{"formula": "β-gallium oxide", "xc": "r²SCAN", "average volume per atom [Å³/atom]": 10.5, "observed": "volume = 10.44 Å³/atom (273 K, diffraction)"}
{"formula": "ordered Mg0.75Zn0.25O", "sg": "Pm-3m", "xc": "r²SCAN", "average volume per atom [Å³/atom]": 9.4}